First-principles data

Within DD-r²SCANH with spin-orbit coupling, KLaSn2O6 [Pmn21] is found to have a calculated band-gap energy of 4.47 eV. Within DFT (r2SCAN), ZrHCl [R-3m] is found to have a calculated band-gap energy of 0.00 eV. hexagonal FrLaO₂ [P6₃/mmc, #194] was studied in hybrid DFT (HSE06), where its calculated band-gap energy equals 4.15 eV. monoclinic RbBrF₂ [C2/m, #12] was studied in r²SCAN+rVV10, where its calculated band-gap energy equals 3.76 eV. Within r²SCAN+rVV10, orthorhombic RbGaBr₄ [Pnma, #62] is found to have a calculated band-gap energy of 3.91 eV. Within hybrid DFT (HSE06), monoclinic Pb₂(SeO₃)F₂ [Cm, #8] is found to have a calculated band-gap energy of 3.89 eV. Within hybrid DFT (HSE06), LuHfO3F [P21] is found to have a calculated band-gap energy of 5.82 eV. NaSb [P21/c] was studied in hybrid DFT (HSE06), where its calculated band-gap energy equals 0.89 eV. Experimentally, it has a band gap of 0.8 eV (monoclinic, approximate). Within DFT (r2SCAN), monoclinic PbSeO₃ [P2₁/m, #11] is found to have a calculated band-gap energy of 3.45 eV. Experimentally, it has a band gap of 3.17 eV. Within hybrid DFT (HSE06), tetragonal YOBr [P4/nmm, #129] is found to have a calculated band-gap energy of 5.64 eV. Within DFT (r2SCAN), Y2Zn17 [R-3m] is found to have a calculated band-gap energy of 0.00 eV. Ba2CdAs2 [Ibam] was studied in hybrid DFT (HSE06), where its calculated band-gap energy equals 1.25 eV. Within DFT (PBEsol), Pt2In3Al [I-42d] is found to have a calculated band-gap energy of 0.00 eV. Within GW (G0W0@r²SCAN), gamma-GaSe (start: r²SCAN) is found to have a calculated band-gap energy of 2.05 eV. When it is measured, the band gap is 2.0 eV. tetragonal Li₂CaGe₂ [I4/mmm, #139] was studied in DFT (PBE), where its calculated band-gap energy equals 0.00 eV. cubic Cs₂HgTiCl₆ [Fm3̄m, #225] was studied in hybrid DFT (HSE06), where its calculated band-gap energy equals 1.29 eV. Within hybrid DFT (HSE06), rhombohedral perovskite CsGeBr₃ is found to have a calculated band-gap energy of 1.53 eV. LiYW2O8 [P2/c] was studied in hybrid DFT (HSE06), where its calculated band-gap energy equals 5.12 eV. CsCaH3 [P63/mmc] was studied in DFT (r2SCAN), where its calculated band-gap energy equals 3.79 eV. Sr3(AsO4)2 [R-3m] was studied in evGW0, where its calculated band-gap energy equals 7.67 eV. monoclinic LiBePdBr₅ [C2/m, #12] was studied in hybrid DFT (HSE06), where its calculated band-gap energy equals 1.93 eV. Within hybrid DFT (HSE06), Ag2TeBr6 [R-3] is found to have a calculated band-gap energy of 2.86 eV. triclinic RhI₃ [P1̄, #2] was studied in hybrid DFT (HSE06), where its calculated band-gap energy equals 1.28 eV. Measurements on RhI3 (C2/m) find an optical gap of 1.2 eV (powder). Within DFT (r2SCAN), rhombohedral MoZn₉ [R3m, #160] is found to have a calculated band-gap energy of 0.00 eV. orthorhombic LaTe₂O₅Cl [Amm2, #38] was studied in DD-r²SCANH with spin-orbit coupling, where its calculated band-gap energy equals 4.71 eV. Within DFT (r2SCAN), MgCuGa [P4/nmm] is found to have a calculated band-gap energy of 0.00 eV. TiO [P-62m] was studied in DFT (r2SCAN), where its calculated band-gap energy equals 0.00 eV. Within GW (G0W0@r²SCAN), SbSeBr [Pnma] is found to have a calculated band-gap energy of 2.15 eV. In experiments on SbSeBr (Pnma), the band gap is 1.84 eV (SbSI type). orthorhombic RbCaBi [Pnma, #62] was studied in hybrid DFT (HSE06), where its calculated band-gap energy equals 1.32 eV. trigonal MgMoTe₂Cl₂ [P3m1, #156] was studied in HSE06 with spin-orbit coupling, where its calculated band-gap energy equals 1.22 eV. rhombohedral TlSbSeS [R3m, #160] was studied in DFT (PBE), where its calculated band-gap energy equals 0.09 eV. Within DD-r²SCANH with spin-orbit coupling, tetragonal K₂Zn(N₃)₄ [I4̄2m, #121] is found to have a calculated band-gap energy of 7.38 eV.